Calculated properties

WCo2Pt in I-4m2, No. 119, (100)-layered antiferromagnetic order by r²SCAN → net spin moment 0.00 μ_B/atom
FeO2I in C2/m, No. 12 by r²SCAN → net spin moment 0.00 μ_B/atom
Sr8Ir4CoPd3 in R3m, No. 160 by r²SCAN → net spin moment 0.14 μ_B/atom
Ba2CaRuSe6 in I4/m, No. 87, ε_biax = -1.2% in the (001) plane by SOGGA → net spin moment 0.00 μ_B/atom
FePt4Ni4 in I4/mmm, -2.4% uniaxial strain along [100] by r²SCAN → net spin moment 0.87 μ_B/atom
PtCo5 in P-62m by BEEF-vdW → net spin moment 1.43 μ_B/atom
CsUAuTe3 in Cmcm, No. 63, ε_biax = +1.2% in the (010) plane by r²SCAN → net spin moment 0.33 μ_B/atom
Hf3CrN4 in R-3m by r²SCAN → net spin moment 0.25 μ_B/atom
CrAg3 in I4/mmm, No. 139 by mBEEF → net spin moment 0.00 μ_B/atom
Ni5Cu2Au2 in Immm, No. 71, under biaxial strain of +2% in the (001) plane, other dimensions fixed by PBEsol → net spin moment 0.20 μ_B/atom
MnTe in P63/mmc, No. 194, under biaxial strain of +2% in the (0001) plane, other dimensions fixed by HSE06 → net spin moment 0.00 μ_B/atom
CdMnSe2 in Cm, No. 8, ε_biax = +1.6% in the (001) plane by mBJ → net spin moment 0.00 μ_B/atom
Nb2FeNi9 in P4/mmm, No. 123, using the Zr2FeNi9 cell parameters by HISS → net spin moment 0.59 μ_B/atom
TiNbCo3Al3 in Pmm2, No. 25, using the TiNbRu3Al3 cell parameters by LDA → net spin moment 0.11 μ_B/atom
rhombohedral Gd6UO12 by PBEsol+SOC → net spin moment 2.20 μ_B/atom
Y2Mn3CoPb4 in P-4m2, No. 115 by r²SCAN (remark: not the ground state; doubtful: two programs disagree under PBEsol) → net spin moment 1.35 μ_B/atom
V2Pt3S4Se6 in P3m1, No. 156, ε_biax = -1.5% in the (0001) plane by HSE06+D3(BJ) → net spin moment 0.14 μ_B/atom
ReCoGe in P-62m, No. 189 by MS-PBEl → net spin moment 0.25 μ_B/atom
Fe2PdMn6 in C2/m, +0.8% biaxial strain in the (001) plane by PBEsol (remark: not the ground state; doubtful) → net spin moment 0.18 μ_B/atom
L21 TaCo2Al by WC → net spin moment 0.50 μ_B/atom; vs lab value: saturation moment per atom 0.375 μB
LaCoO3 in P4/mbm by PBEsol → net spin moment 0.27 μ_B/atom; vs lab value: LaCoO3 (phase not stated): saturation moment per atom 0.12 μB (10 K, tensile-strained epitaxial film on LSAT(110), magnetization curve)
Fe3Ir in P4/mmm, +3.6% biaxial strain in the (001) plane by PBEsol+SOC → net spin moment 2.15 μ_B/atom
Co7Ag in P-6m2, No. 187 by SOGGA → net spin moment 1.43 μ_B/atom
cubic perovskite SrFeO3, ↑↑↓ spin order by r²SCAN → net spin moment 0.26 μ_B/atom; vs lab value: SrFeO3 (Pm-3m): saturation moment per atom 0.7 μB (in a saturating field, 4 K, pulsed-field magnetization along [111])
Ti2NbMoSe8 in Cm, No. 8, ε_biax = +1% in the (100) plane by rVV10 → net spin moment 0.08 μ_B/atom
FeMnS3 in P21/m, No. 11 by PBEsol+SOC → net spin moment 0.67 μ_B/atom
La3TiAl2O9 in P-3m1, No. 164 by HSE06 → net spin moment 0.07 μ_B/atom
Mg2ZnCoF8 in P-1, No. 2, strained +2.25% in shear between [100] and [001] by r²SCAN → net spin moment 0.25 μ_B/atom
Mg2FeO4 in Cmmm, No. 65, spiral order, spins rotating in 120° steps by HSE06 → net spin moment 0.00 μ_B/atom
NpAlGa in P6/mmm, +3.6% biaxial strain in the (0001) plane by TM → net spin moment 1.25 μ_B/atom
Cd3MnS3Se in Amm2, +1% biaxial strain in the (001) plane by PBEsol → net spin moment 0.62 μ_B/atom
Fe2Co7Pt3 in Cm, No. 8, under biaxial strain of -3% in the (001) plane, other dimensions fixed by r²SCAN → net spin moment 1.60 μ_B/atom